Computed values

crystal & space group & case & expt. & theory & volume per atom [Å3/atom] \\
\hline
LaZnSi & P63/mmc & - & - & r2SCAN+D4 & 22.3 \\
In4GaAs4Sb & I-4m2 & -0.75% biaxial strain in the (001) plane & - & HSE06 & 28.3 \\
rhombohedral titanium nitride bromide & No. 166 & under uniaxial strain of -3% in the [112̄0] direction & unstrained TiNBr (Pmmn): volume 18.26 Å³/atom (diffraction) & r2SCAN+D3(BJ) & 15.9 \\
tetragonal La₄Ti₂MgZnN₂ & No. 139 & - & - & r2SCAN+rVV10 & 22.8 \\
Ti6Ga2C & P4/mmm & - & - & GGA-PBEsol & 14.7 \\
tetragonal SrCaHf₂N₄ & No. 99 & - & - & r2SCAN0 & 16.1 \\
monoclinic AlIn₃S₂Se₄ & No. 8 & - & - & GGA-PBEsol & 31.5 \\
orthorhombic ZrVCu & No. 74 & - & - & PET-OMat-S (machine-learned potential) & 16.0 \\
Mg2AuRh & Fm-3m & - & - & GGA-PBEsol & 15.7 \\
rhombohedral Al₄BAs₃Sb₂ & No. 160 & - & - & r2SCAN+D3(BJ)-ATM & 23.4 \\
orthorhombic In₃AlP₃As & No. 38 & (010) in-plane biaxial strain of +2.4% & - & r2SCAN+D3(BJ)-ATM & 25.5 \\
monoclinic ordered Sn₀.₅Ge₀.₅ & No. 12 & - & - & r²SCAN & 28.7 \\
orthorhombic Mo₂SnPb₃ & No. 42 & - & - & PET-OMat-S (machine-learned potential) & 22.7 \\
monoclinic In₂B₃As₄Sb & No. 8 & - & - & HSE06 & 19.4 \\
hexagonal ZrAuZn₄ & No. 191 & - & - & r2SCAN+SOC & 15.9 \\
CdMgS2 & P4/mmm & - & - & r²SCAN & 19.1 \\
triclinic HfZrTiTeS₅ & No. 1 & - & - & LDA & 21.4 \\
tetragonal Ta₂SbAsO₁₀ & No. 81 & - & - & r2SCAN+D3(BJ)-ATM & 12.7 \\
tetragonal MoPt₃Zn₂ & No. 123 & - & - & r2SCAN+SOC & 14.5 \\
tetragonal BSi₂P & No. 122 & at 2 GPa & - & vdW-DF3-opt1 & 15.0 \\
Cd2Cu & P4/mmm & - & - & MACE-MPA-0 (machine-learned potential) & 18.2 \\
orthorhombic Ru₂RhAl₃ & No. 65 & - & - & r²SCAN & 13.2 \\
trigonal CsLiZnO₂ & No. 156 & - & - & r²SCAN & 14.8 \\
In3AlP3Sb & R3m & - & - & BEEF-vdW & 27.6 \\
InGa3N4 & Pmm2 & - & - & GGA-PBEsol & 12.3 \\
tetragonal Ag₄SnBi & No. 123 & - & - & GGA-PBEsol & 20.1 \\
CdHgSTe & Pmm2 & - & - & Stillinger-Weber (force field) & 29.0 \\
LiAg2NbSe4 & P-42m & - & - & HSE06 & 30.7 \\
NbMo & Amm2 & - & - & GGA-PBEsol & 16.3 \\
rhombohedral ordered CdS₀.₂₅Se₀.₇₅ & No. 160 & (0001) in-plane biaxial strain of +1% & - & PET-OMat-S (machine-learned potential) & 29.3 \\
orthorhombic CoNiPd & No. 44 & - & - & HSE06 & 13.2 \\
cubic Ba₂TiSnO₆ & No. 225 & at 1.5 GPa & - & HSE06 & 13.2 \\